First-principles data

Task: estimate the DFT-PBE result for Ti2Pt3 [I41/a].
Answer: volume per atom 15.7 Å³/atom

Task: estimate the DFT-r2SCAN result for AuCd [P-3].
Answer: volume per atom 18.8 Å³/atom
When AuCd (Pm-3m) is measured, the volume is 18.30 Å³/atom (diffraction).

Q: What does DFT-PBE give for Re2MnB2 [P4/mbm]?
A: The total magnetic moment per atom is 0.00 μB per atom.

Q: What does DFT-r2SCAN give for BaMgMnN2 [P4/nmm]?
A: The total magnetic moment per atom is 0.00 μB per atom.

Q: What does DFT-r2SCAN give for Re2O5F [Cmmm]?
A: The shear elastic modulus is 111.5 GPa and the modulus of elasticity in tension is 289 GPa.

Q: What does r2SCAN+rVV10 give for BiIrSe [P-3m1]?
A: The formation energy per atom is -0.01 eV/atom.

Task: estimate the DFT-PBE result for TaPd6Tl [P-6m2].
Answer: volume per atom 16.2 Å³/atom

Task: estimate the DFT-HSE06 result for CsRbPaF7 [P2/c].
Answer: theoretical electronic band gap 6.77 eV